Calculated properties

FePt2Ni in P4/mmm, No. 123, under 4.5 GPa pressure by DFT-PBEsol => magnetization M 1.20 μ_B/atom
PbZnSe2 in R-3m, No. 166 by DFT-PBE (remark: doubtful) => near-Fermi-level density of states (DOS, window half-width ≈ 0.2 eV) 0.051 states/eV per atom
RbKCa2F6 in Fm-3m, +2% uniaxial strain along [001] by WC (remark: doubtful) => hole effective mass (harmonic mean over directions) 3.632 mₑ
In2GaSe2S2 in P3m1, No. 156, under 2 GPa pressure by optB88-vdW => near-Fermi-level density of states (DOS, window half-width ≈ 0.2 eV) 0.442 states/eV per atom
alpha-GaPO4 in P3_121, No. 152, +1.5% (0001) biaxial strain, out-of-plane dimension fixed by DFT-PBE (remark: doubtful: the differences between the cells may be largely numerical noise or rounding) => hole effective mass (harmonic mean over directions) 5.715 mₑ
Fe2PtNi in P2/m, No. 10, uniaxial strain ε = +3% along [010] by DFT (LDA) => near-Fermi-level density of states (DOS, window half-width ≈ 0.2 eV) 1.017 states/eV per atom, spin polarisation in the vicinity of the Fermi level -50.74 %, largest local spin magnetic moment μ_spin 2.766 Bohr magnetons
VMoC2 in P4/mmm, No. 123 by MACE-MPA-0 (machine-learned potential) => formation energy per atom -0.14 eV/atom
V2GeO in Cmmm, No. 65, under 4 GPa pressure by DFT-PBEsol => unit-cell edge length a 5.000 Å, cell length b 7.314 Å, length of lattice vector c 2.596 Å, density 6.666 g/cc, mean NN distance 2.105 Å, minimum first-shell distance around Ge 2.500 Å
NbTaN2 in P-6m2, P-6m2 order with 62% unlike pairs by HSEsol => calculated electronic band gap 0.00 eV
ordered In0.5Ga0.5S0.5Se0.5 in P-3m1, No. 164, biaxial ε_∥ = +1.2%, (0001) plane by PBE+D3(BJ) => lowest optical phonon frequency at Γ (imaginary shown as negative) 19.86 cm^-1
LaYAl2O6 in R32 by DFT (LDA) => calculated direct gap E_g,dir 4.582 eV
ordered Sn0.2Si0.8C in P3m1, No. 156, biaxial ε_∥ = -2.4%, (0001) plane by PET-OMat-S (machine-learned potential) (remark: without LO-TO splitting) => highest-frequency Γ mode without LO–TO splitting 922 cm^-1
LiHgP in F-43m by DFT (LDA) (remark: doubtful) => longitudinal wave velocity of the polycrystalline aggregate 3.956 km/s, aggregate shear-wave velocity V_S 2.231 km/s, Debye temperature derived from elastic moduli 281.4 K
BaSnZr2O6 in Pmm2, No. 25, +1% (001) biaxial strain, out-of-plane dimension fixed by r²SCAN+SOC => calculated electronic band gap 3.11 eV
VSnS4 in C2/m, No. 12 by PBE+D3(BJ) => magnetization M 0.12 μ_B/atom
PdCoSi2 in P21/m by PET-OMat-S (machine-learned potential) => K_0 167 GPa
ScSb3Se3Te3 in Cm, No. 8 by PBE+D3(BJ) => formation energy per atom -0.42 eV/atom
CoPtPd2Si4 in Pm, No. 6, uniaxial strain ε = -2% along [010] by DFT (LDA) => near-Fermi-level density of states (DOS, window half-width ≈ 0.2 eV) 0.277 states/eV per atom
PbSnO2 in P2_1/m, No. 11 by DFT (LDA) => formation energy per atom -1.42 eV/atom
CaPbTi2O6 in P4mm, No. 99 by DFT-PBEsol => electron band mass 0.70 mₑ
ordered Mg0.4Hg0.6S0.8Se0.2 in R3m, No. 160 by DFT-PBE => density 5.452 g/cc, mean NN distance 2.534 Å, unit-cell edge length a 4.211 Å, length of lattice vector c 51.02 Å, mean Hg-site bond distance (CN = 4) 2.599 Å
Ga2PAs in Pm, Pm order with 44% unlike pairs by HSE06@PBE => calculated electronic band gap 1.92 eV; vs experiment: Ga2PAs (alloy, F-43m): band gap 2.0 eV (300 K)
InAlSb2 in R3m, +2.25% shear strain between [11-20] and [0001] by DFT-PBE => strain energy 1.108 meV per atom, shear stress 0.471 GPa
CdHgSe2 in P-4m2, +0.5% biaxial strain in the (001) plane by Stillinger-Weber (force field) => lowest optical phonon frequency at Γ (imaginary shown as negative) 82.20 cm^-1